According to first-order quasi-harmonic phonons in HSE06 (with r2SCAN's k-mesh correction), grossite CaAl₄O₇ has a HSE06 equilibrium volume at 300 K with phonon contributions of 12.53 Å^3/atom and a HSE06 share of the thermal expansion from γ > 0 modes offset by γ < 0 modes at 300 K of 26 %. Measurements on CaAl4O7 (C2/c) find a volume of 12.32 Å³/atom (diffraction).
According to first-order quasi-harmonic phonons in HSE06 (with r2SCAN's k-mesh correction), orthorhombic perovskite LaGaO₃ has a HSE06 equilibrium volume at 300 K with phonon contributions of 11.92 Å^3/atom and a HSE06 share of the thermal expansion from γ > 0 modes offset by γ < 0 modes at 300 K of 0.00 %. In the lab, LaGaO3 (Pnma) shows a volume of 11.78 Å³/atom (diffraction).
According to first-order quasi-harmonic phonons in HSE06 (with r2SCAN's k-mesh correction), ZnCN₂ (I4̄2d) has a HSE06 equilibrium volume at 300 K with phonon contributions of 13.52 Å^3/atom, a HSE06 share of the thermal expansion from γ > 0 modes offset by γ < 0 modes at 300 K of 68 %, a HSE06 a-axis CTE at 300 K of 4.0 10⁻⁶/K, an axial TEC (1/b)(db/dT) at 300 K from HSE06 of 4.0 10⁻⁶/K, a thermal expansion coefficient along the c axis at 300 K (HSE06) of -3.4 10⁻⁶/K and a minimum linear thermal expansion coefficient over all directions at 300 K (HSE06) of -3.4 10⁻⁶/K. When ZnCN2 (I-42d) is measured, the volume is 13.16 Å³/atom (293 K, diffraction).
At the first-order quasi-harmonic phonons in HSE06 (with r2SCAN's k-mesh correction) level, wolframite-type ScNbO₄ (P2/c) shows a HSE06 equilibrium volume at 300 K with phonon contributions of 11.66 Å^3/atom and a HSE06 share of the thermal expansion from γ > 0 modes offset by γ < 0 modes at 300 K of 5 %.